Computed values

Sr2ZrRuO6 (Fm-3m)
functional: LDA+U
density of states within about 0.2 eV of the Fermi level: 0.424 states/eV per atom
spin polarisation near the Fermi level: -19.35 %
largest spin moment on one atom: 1.090 μB

C13P2 (No. 166)
functional: r2SCAN meta-GGA
energy of formation: 0.76 eV/atom

Ta3Au5 (P4/mmm)
functional: WC
remark: doubtful: it includes the strain energy of another functional's geometry
energy of formation: 0.00 eV/atom

In4BAs3Sb2 (Cm)
functional: optB88-vdW
remark: doubtful: it includes the strain energy of another functional's geometry
energy of formation: -0.02 eV/atom

CuOY3 (No. 127)
functional: MACE-MPA-0 (machine-learned potential)
elastic constant C44: 47.06 GPa
Poisson's ratio (Hill average): 0.255
longitudinal speed of sound in a polycrystal: 4.899 km/s
transverse speed of sound in a polycrystal: 2.808 km/s
elastic Debye temperature: 340.3 K

La3NbO7 (No. 63)
functional: DFT (PBEsol)
volume: 14.6 Å³/atom
measured: volume 15.01 Å³/atom (diffraction)

CuGa2Pd (No. 123)
functional: RPA@r2SCAN
energy of formation: -0.34 eV/atom

AgINi2O6 (No. 146), +1% biaxial strain in the (0001) plane
functional: HSE06 hybrid DFT
remark: not the ground state
net moment: 0.40 μB/atom

Ag2AuTe2 (No. 12)
functional: PET-OMat-S (machine-learned potential)
lowest optical phonon at the zone centre (negative if imaginary): 16.06 cm⁻¹

aluminum orthoniobate (No. 63)
functional: DFT (PBEsol)
lowest optical phonon at the zone centre (negative if imaginary): 139.7 cm⁻¹

C3H6N10Te3 (No. 1), at 2 GPa
functional: MS-B86bl
density of states within about 0.4 eV of the Fermi level: 0.131 states/eV per atom

AlCo5Ga4 (No. 123)
functional: DFT (PBEsol)
shear modulus (Hill average): 85.16 GPa
Young's modulus (Hill average): 223.8 GPa
elastic constant C11: 260.1 GPa
elastic constant C12: 171.6 GPa
elastic constant C13: 168.9 GPa
elastic constant C33: 262.6 GPa

MnNbTa (No. 156)
functional: WC
density of states within about 0.2 eV of the Fermi level: 0.734 states/eV per atom
mean Fermi velocity: 4.467 10⁵ m/s

C2HgN2S2 (No. 12)
functional: HSE06+D3
calculated smallest direct gap: 3.618 eV
hole mass (harmonic mean over directions): 1.228 m_e

Ag9Pd (No. 83)
functional: DFT (PBEsol)
density of states within about 0.2 eV of the Fermi level: 0.241 states/eV per atom

GeLiLuPd (No. 216)
functional: optB86b-vdW
elastic constant C44: 63.33 GPa
Poisson's ratio (Hill average): 0.315
longitudinal speed of sound in a polycrystal: 4.081 km/s
transverse speed of sound in a polycrystal: 2.121 km/s
elastic Debye temperature: 277.7 K